[PBEsol] monoclinic Mg2Zn4Se5Te (space group Cm): volume = 24.6 Å³ per atom
[HSE06] tetragonal intermetallic Ba3Sr3La2In8 (space group I4/mmm): volume = 34.9 Å³ per atom
[PBEsol] monoclinic KZnAsO4 (space group C2): volume = 17.1 Å³ per atom
[PET-MAD-S 1.6 (machine-learned potential)] tetragonal YRh2As2 (yttrium rhodium arsenide) (space group P4/nmm): volume = 17.6 Å³ per atom
[r2SCAN+D3(BJ)] monoclinic BiInS3 (bismuth indium sulfide) (space group Cm): volume = 24.1 Å³ per atom
[PBEsol] monoclinic ordered Cd0.5Hg0.5Te (space group Cm): volume = 34.6 Å³ per atom
[r²SCAN] CdGeO3 (space group R-3c): volume = 10.4 Å³ per atom [expt.: CdGeO3 (C2/c): volume = 13.41 Å³/atom (diffraction)]
[PBEsol] triclinic Ti5SiO12 (space group P1): volume = 17.7 Å³ per atom
[MACE-MPA-0 (machine-learned potential)] tetragonal intermetallic Ni5Cu4 (space group I4/mmm): volume = 11.4 Å³ per atom
[r²SCAN] orthorhombic intermetallic MnFePtNi9 (space group Amm2): volume = 11.3 Å³ per atom
[mBEEF] tetragonal ordered Ti0.5Hf0.5Pd3 (space group P4/mmm): volume = 15.0 Å³ per atom
[EAM (force field)] PdCu2Al (space group F-43m): volume = 13.9 Å³ per atom
[r²SCAN] W4Mo4Cr (space group Fmmm): volume = 15.4 Å³ per atom
[PBEsol] cubic SrSiS3 (space group Pm-3m): volume = 19.7 Å³ per atom
[PET-OMat-S (machine-learned potential)] tetragonal Sc5SiTe4 (space group I4/m): volume = 24.8 Å³ per atom
[LDA] monoclinic Sc2Zn2Si (scandium zinc silicide) (space group C2/m): volume = 16.0 Å³ per atom